LaVI5O16 in P21/c | HSEsol | formation energy -0.99 eV per atom
Ba3P3O10Cl in Pca21 | DFT-LDA | formation energy -3.03 eV per atom
ZrAu2 in I4/mmm | BEEF-vdW | unit-cell edge length a 3.614 Å | lattice constant c 8.948 Å; vs measured: a = 3.53 Å (MoSi2 type)
CsCl-type ScRh | DFT (PBE) | formation energy -1.01 eV per atom; vs measured: formation enthalpy -189 kJ/mol
Ta in Im-3m | r²SCANh | characteristic Debye temperature Θ 263 K; vs measured: Debye temperature 240 K (low-temperature value)
TiNiSb in F-43m | r²SCAN0 | site-resolved spin magnetic moment of Ti 0.88 μB
chalcopyrite AgInSe2 | SCAN | unit-cell edge length a 6.126 Å | lattice constant c 11.851 Å; vs measured: a = 6.102, c = 11.69 Å (chalcopyrite, 298 K)
melilite-type Sr2CdGe2OS6 | DFT-LDA | formation energy -1.30 eV per atom
SiS2-type BeCl2 | BEEF-vdW, with its ensemble's spread | formation energy -1.55 eV per atom; vs measured: formation enthalpy -494 kJ/mol (SiS2 type)
CuSe3Br in Pmna | B3LYP | calculated band gap 2.48 eV; vs measured: CuSe3Br (phase not stated): optical gap 2.0 eV (single crystal, 298 K, approximate value, spectral reflectance)
helvite (Be3Mn4Si3O12S) | vdW-DF-cx | unit-cell edge length a 8.254 Å; vs measured: a = 8.29 Å (helvite)
Ba2ZnV2O8 in P21/c | HSEsol | formation energy -2.75 eV per atom